Calculated properties

crystal & space group & case & experiment & method & remark & result \\
\hline
K2Li8NbVO10 & P1 & - & - & PBEsol & - & E$_{form}$ -2.2 eV atom⁻¹ \\
WZrRuN$_3$ & P$\bar{6}$ & - & - & AM05 & - & calculated band gap E$_g$ 0.0 eV \\
ordered BaZr$_{0.5}$Ti$_{0.5}$O$_3$ & Fm$\bar{3}$m & +0.5% uniaxial strain along [001] & - & PET-MAD-S 1.6 (machine-learned potential) & - & volume 14 Å^3/atom \\
h-boron nitride & P6$_3$/mmc & at 4.5 GPa & BN (hexagonal, P63/mmc) at ambient pressure: band gap = 6.4 eV (approximate) & GW (G₀W₀@PBE) & - & calculated band gap E$_g$ 4.5 eV \\
Lu$_2$MnS$_4$ & Fd$\bar{3}$m & +0.5% uniaxial strain along [110] & unstrained Lu2MnS4 (Fd-3m): volume = 23.26 Å³/atom (diffraction) & PBEsol & - & volume 22 Å^3/atom \\
ordered W$_{0.5}$Mo$_{0.5}$Te$_2$ & - & two-dimensional crystal, +1.2% biaxial strain in its plane & - & PBEsol & - & mean nearest-neighbor separation 2.731 angstrom; thickness excluding van der Waals radii 4.114 angstrom; minimum first-shell distance around W 2.691 angstrom; maximum first-shell W–neighbour separation r$_{max}$ 2.865 angstrom \\
TaAl$_2$ & Fm$\bar{3}$m & - & - & EAM (force field) & without LO-TO splitting & highest-frequency Γ mode without LO–TO splitting 193 cm-1 \\
CsCl-type TiZn & - & started as CsCl type & - & MACE-MPA-0 (machine-learned potential) & - & E$_{form}$ -0.2 eV atom⁻¹ \\
Sb$_2$SSe$_2$ & P3m1 & at 3 GPa & Sb2SSe2 (alloy, Pnma): band gap = 1.25 eV (nanostructure, optical absorption) & B3PW91 & - & calculated band gap E$_g$ 0.8 eV \\
Mn$_6$Pd$_7$Al$_{13}$ & R$\bar{3}$ & - & - & PBE & - & cell parameter a 15.62 angstrom; unit-cell edge length c 5.306 angstrom \\
InGa3Al2P6 & P3m1 & - & - & LDA & - & E$_{form}$ -0.4 eV atom⁻¹ \\
MnCoB$_2$ & Pmn2$_1$ & -1% uniaxial strain along [100] & - & PBEsol & - & maximum first-shell Co–neighbour separation r$_{max}$ 2.115 angstrom; mean transverse strain ε$_{trans}$ 0.339 % \\
FeCo7 & Fmmm & - & - & MACE-MPA-0 (machine-learned potential) & - & bulk modulus B$_0$ 178 GPa \\
LiErSe2 & R-3m & -1.2% biaxial strain in the (0001) plane & - & HSEsol & - & maximum site-projected spin moment 3.003 μB \\
Co2Ni6Si3Ge & P3m1 & - & - & PET-OMat-S (machine-learned potential) & - & lowest zone-center optical phonon frequency (negative if imaginary) 73.29 cm-1 \\
MnCoPdPt & Pmm2 & - & - & MACE-MPA-0 (machine-learned potential) & not the ground state & lowest zone-center optical phonon frequency (negative if imaginary) 97.32 cm-1 \\
AgAsBr$_2$Sn$_2$ & No. 187 & - & - & SevenNet-l3i5 (machine-learned potential) & - & E$_{form}$ -0.3 eV atom⁻¹ \\
ordered In$_{0.375}$Ga$_{0.625}$Sb & Pm & +1% uniaxial strain along [001] & - & PBE & - & volume 33 Å^3/atom \\
ordered InP$_{0.5}$As$_{0.5}$ & P$\bar{4}$m2 & +2% biaxial strain in the (100) plane & - & GFN1-xTB (tight binding) & - & lowest zone-center optical phonon frequency (negative if imaginary) 40.14 cm-1 \\
ordered AlTe$_{0.25}$Se$_{0.5}$S$_{0.25}$ & - & two-dimensional crystal, +4% uniaxial strain in its plane, at right angles to a shortest lattice vector, other dimensions held & - & PBE0@PBE & - & calculated band gap E$_g$ 2.8 eV \\
Ru$_2$Rh & C2/c & - & - & revPBE & - & calculated band gap E$_g$ 0.0 eV \\
CaSn$_2$ZnO$_4$ & I4mm & +2% biaxial strain in the (001) plane & - & HSE06@PBE & - & calculated band gap E$_g$ 2.3 eV \\
La$_2$CF & R$\bar{3}$m & - & - & PBEsol & - & ρ$_{0λ}$ within the basal plane 15.08 10⁻¹⁶ Ω m²; c-axis resistivity–mean free path product 18.72 10⁻¹⁶ Ω m² \\
RuAg$_2$ & Fm$\bar{3}$m & - & - & PBEsol & - & maximum site-projected spin moment 1.622 μB \\
ordered Ge$_{0.3}$Si$_{0.7}$ & Cm & +1.5% shear strain between [001] and [010] & - & PBE0@PBE & - & calculated minimum vertical band gap 2.075 eV \\
Mo2W2Se7Te & P3m1 & - & - & PBE+D3(BJ) & - & electron band mass 0.60 mₑ \\
B$_2$NSb & P$\bar{6}$m2 & - & - & rev-vdW-DF2 & doubtful & unit-cell edge length c 6.293 angstrom \\
ordered Ca$_{0.5}$Sr$_{0.5}$HfO$_3$ & P4/mmm & - & - & optB88-vdW & - & calculated minimum vertical band gap 3.844 eV \\
CaMgS$_2$ & R$\bar{3}$m & - & - & PET-OMAD-S+D3(BJ) (machine-learned potential) & - & volume 19 Å^3/atom \\
η-AuSn4 & Ccce & - & - & LAK & - & calculated band gap E$_g$ 0.0 eV \\
monoclinic lithium zirconium oxide & - & +1% biaxial strain in the (001) plane & - & MACE-MPA-0 (machine-learned potential) & - & strain energy per atom 1.398 meV atom⁻¹; mean in-plane stress (negative in compression) 2.107 GPa \\
Nb3C2 & P63/mmc & - & - & SCAN & - & DOS within ~0.2 eV of E$_F$ 0.599 states/eV per atom \\